First-principles data

AM05 predicts that Cs2 S3 Si1 [C2/m, monoclinic] (-1.5% [010] uniaxial strain) has a calculated lowest direct bandgap of 2.931 eV.

hybrid DFT (HSE06) predicts that TiIrMgAl [F-43m] (on the lattice of TiIrZnAl) has a calculated lowest direct bandgap of 1.953 eV.

CAM-B3LYP predicts that Al1 Bi1 O3 [P4mm, tetragonal] (at 10 GPa) has a calculated lowest direct bandgap of 6.616 eV.

DFT (PBEsol) gives MgHgTe2 [P-4m2] (-0.5% biaxial strain in the (001) plane) a calculated lowest direct bandgap of 0.592 eV.

hybrid DFT (HSE06) predicts that ordered InP0.6As0.4 [Cm, monoclinic] (at 2 GPa) has a calculated lowest direct bandgap of 1.174 eV. Experiment gives InP0.6As0.4 (alloy, F-43m) a band gap of 0.93 eV (film, 4 K, photoluminescence).

DFT (LDA) predicts that Li4AgCl5 [R-3m] has a calculated lowest direct bandgap of 3.470 eV.

DFT (PBEsol) predicts that CsPbInCl6 [P312] (-2.4% uniaxial strain along [11-20]) has a calculated lowest direct bandgap of 3.514 eV.

hybrid DFT (HSE06) predicts that Au2 Br1 Cs3 [Immm, orthorhombic] (at 4 GPa) has a calculated lowest direct bandgap of 2.196 eV.

TASK predicts that Ag1 Al1 Se4 Si1 [I-4, tetragonal] has a calculated lowest direct bandgap of 3.521 eV.

hybrid DFT (HSE06) predicts that I3 In2 Na1 [Immm, orthorhombic] (-4.5% (010) biaxial strain) has a calculated lowest direct bandgap of 2.229 eV.

r2SCAN+D3(BJ) predicts that P1 S1 Se2 Zn1 [P-1, triclinic] has a calculated lowest direct bandgap of 2.244 eV.

PBE0-1/3 gives Hf2 Li1 N3 [P-3m1, trigonal] a calculated lowest direct bandgap of 5.151 eV.

DFT (PBEsol) gives Cd2SnGeP4 [I-4] a calculated lowest direct bandgap of 0.592 eV.

GW (G₀W₀@HSE06) gives Ag3 K1 Se4 Sn1 [P-43m, cubic] a calculated lowest direct bandgap of 2.493 eV.

hybrid DFT (HSE06) gives barium yttrium tantalate [C2/m, monoclinic] a calculated lowest direct bandgap of 5.117 eV. Experimentally, Ba2YTaO6 (Fm-3m) has a band gap of 4.6 eV (powder, diffuse reflectance).

HISS predicts that FrYSe2 [R-3m] has a calculated lowest direct bandgap of 3.397 eV, a hole effective mass (harmonic mean over directions) of 0.498 mₑ, a modulus of rigidity (Hill average) of 23.66 GPa, an E_Hill of 59.08 GPa, an elastic constant C11 of 71.44 GPa and an elastic constant C12 of 20.29 GPa.

BEEF-vdW predicts that Ga2 In1 N4 Sc1 [P3m1, trigonal] (at 4.5 GPa) has a calculated lowest direct bandgap of 1.167 eV.

DFT (LDA) predicts that Cd1 O16 W4 Zn3 [P2, monoclinic] (lattice fixed to that of MgZn3W4O16) has a calculated lowest direct bandgap of 2.892 eV.

DFT (PBEsol) gives Mg2 Nb1 O6 Sc1 [C2/m, monoclinic] a calculated lowest direct bandgap of 2.630 eV.

WC gives caesium azide [R-3m, rhombohedral] a calculated lowest direct bandgap of 4.347 eV.

HISS+SOC gives Hg1 Mg2 S2 Se1 [R3m, rhombohedral] a calculated lowest direct bandgap of 1.865 eV, a hole effective mass (harmonic mean over directions) of 0.349 mₑ, a modulus of rigidity (Hill average) of 19.35 GPa, an E_Hill of 52.30 GPa, an elastic constant C11 of 87.33 GPa and an elastic constant C12 of 49.03 GPa.

optPBE-vdW gives scheelite-type barium tungsten oxide (at 4.5 GPa) a calculated lowest direct bandgap of 4.618 eV.

revTPSS predicts that strontium hafnium oxide [Cmcm, orthorhombic] (+1.5% (001) biaxial strain) has a calculated lowest direct bandgap of 3.250 eV. Experimentally, SrHfO3 (Pnma) has a band gap of 6.1 eV (film, spectroscopic ellipsometry).

DFT (r2SCAN) gives As1 Ge1 Rb1 [P3m1, trigonal] (lattice fixed to that of KGeAs) a calculated lowest direct bandgap of 0.467 eV.

hybrid DFT (HSE06) gives C4 Si3 Ti1 [P3m1, trigonal] a calculated lowest direct bandgap of 2.168 eV.

hybrid DFT (HSE06) predicts that Cd5 Mg1 S6 [C2/m, monoclinic] has a calculated lowest direct bandgap of 1.468 eV.

r2SCANh predicts that In1 N3 Sc2 [Immm, orthorhombic] (+3% [100] uniaxial strain) has a calculated lowest direct bandgap of 2.736 eV.

DFT (LDA) gives Al3 As4 In2 Sb1 [Cm, monoclinic] a calculated lowest direct bandgap of 0.501 eV.

CAM-B3LYP predicts that As1 Ca1 P1 Si1 [I212121, orthorhombic] has a calculated lowest direct bandgap of 4.843 eV.

PBEsol+D3(BJ) gives ordered BaS0.5Se0.5 [P4/mmm, tetragonal] a calculated lowest direct bandgap of 2.038 eV.

WC gives bismuthyl fluoride [R-3m, rhombohedral] a calculated lowest direct bandgap of 3.108 eV. In experiments on BiOF (P4/nmm), the band gap is 3.4 eV.

DD-r2SCANH predicts that Al2 As3 In1 [I-4m2, tetragonal] has a calculated lowest direct bandgap of 1.987 eV.